Simulation summary

AuPd4W [No. 47], Ni_Pd (next to 4 Au, 7 Pd and 1 W), 1 in 24 | HSE06 | N(E) within ~0.4 eV of E_F 0.417 states/eV per atom
Sc4AsSeS2 [No. 65] | r2SCAN | N(E) within ~0.4 eV of E_F 0.488 states/eV per atom | energy relative to the composition-weighted average of Sc4AsSe3 and Sc4AsS3 in their Cmmm forms 9.648 meV per atom
NiPd2Co2Fe5 [No. 123], Cr_Fe (next to 4 Co, 4 Fe and 4 Pd), 4% Cr | PBEsol (remark: doubtful) | N(E) within ~0.4 eV of E_F 0.891 states/eV per atom | DOS spin polarization near E_F -51.26 % | M_tot per cell 84.9 Bohr magnetons | maximum spin magnetic moment on a single atom 2.826 Bohr magnetons
TiNi6Ge [P4/mmm], neutral Ge vacancy, 32-atom cell | LDA | N(E) within ~0.4 eV of E_F 0.870 states/eV per atom
Hf2MnIr [Fm-3m], Cu substituting for Ir, 1 in 8 | PBEsol | N(E) within ~0.4 eV of E_F 0.425 states/eV per atom
Ni3Rh3Nb2 [No. 47] | HSE03 | N(E) within ~0.4 eV of E_F 0.447 states/eV per atom
Nb3Si2 [No. 127], Sn_Si, 1 in 12 | r²SCAN+SOC | N(E) within ~0.4 eV of E_F 0.540 states/eV per atom
vanadium aluminum carbide MAX phase [No. 194], Mg_V, 1 in 16 | HSE06 | N(E) within ~0.4 eV of E_F 0.366 states/eV per atom
tantalum triselenide (TaSe3) [No. 11], Cu_Ta (site 2 of 2), 1 in 8 | r²SCAN+rVV10 | N(E) within ~0.4 eV of E_F 0.191 states/eV per atom
Cr31Sb [No. 119] | PBEsol | N(E) within ~0.4 eV of E_F 0.861 states/eV per atom
MnP-type PdSi [Pnma], Ti substituting for Pd, 1 in 16 | HISS | N(E) within ~0.4 eV of E_F 0.242 states/eV per atom
CuPt2Mo [No. 65] | r2SCAN | N(E) within ~0.4 eV of E_F 0.563 states/eV per atom
AlFeCo2 [No. 225] | MS-B86bl | N(E) within ~0.4 eV of E_F 0.267 states/eV per atom | DOS spin polarization near E_F 54.54 % | maximum spin magnetic moment on a single atom 2.798 Bohr magnetons; vs expt.: CoFe0.5Al0.5 (Pm-3m): ordered moment = 2.68 μB (film, 10 nm, for Fe, 300 K, XMCD sum rules)
Au2Mg2Ca [No. 123], neutral V_Mg, 30-atom cell | r2SCAN | N(E) within ~0.4 eV of E_F 0.426 states/eV per atom
Hf3GaN2 [P63/mmc], Si substituting for Ga, 25% Si | rMGGAC | N(E) within ~0.4 eV of E_F 0.296 states/eV per atom
FeScGe [No. 129], Pt_Fe, 1 in 8 | PBEsol | N(E) within ~0.4 eV of E_F 0.943 states/eV per atom | DOS spin polarization near E_F -31.43 % | M_tot per cell 7.085 Bohr magnetons | maximum spin magnetic moment on a single atom 1.403 Bohr magnetons
Al2Ta2Ti3C3 [No. 160], Sn_Al (next to 6 Al, 3 Ta and 3 Ti), 1 in 8 | r2SCAN | N(E) within ~0.4 eV of E_F 0.330 states/eV per atom
CoFeP4 [No. 10], C_P (next to 2 Co, 1 Fe and 1 P), 1 in 16 | PBEsol | N(E) within ~0.4 eV of E_F 0.326 states/eV per atom | DOS spin polarization near E_F -4.09 % | M_tot per cell 0.471 Bohr magnetons | maximum spin magnetic moment on a single atom 0.146 Bohr magnetons
ZnAg2La [No. 166], neutral V_Zn, 32-atom cell | vdW-DF3-opt1 | N(E) within ~0.4 eV of E_F 0.667 states/eV per atom
NiBa2Si3 [No. 189], Sb_Si (site 1 of 2), 1 in 18 | r²SCAN+SOC | N(E) within ~0.4 eV of E_F 0.343 states/eV per atom
Al3FeSi2 [No. 108], neutral V_Al (9-fold site), 24-atom cell | r2SCAN | N(E) within ~0.4 eV of E_F 0.302 states/eV per atom
Hf3GeCN [No. 164], As_Ge, 1 in 6 | TM | N(E) within ~0.4 eV of E_F 0.337 states/eV per atom
Ga3Hg2Ba [No. 191] | optB88-vdW | N(E) within ~0.4 eV of E_F 0.406 states/eV per atom
Mo3V [No. 225], Nb_V, 1 in 8 | TM | N(E) within ~0.4 eV of E_F 0.548 states/eV per atom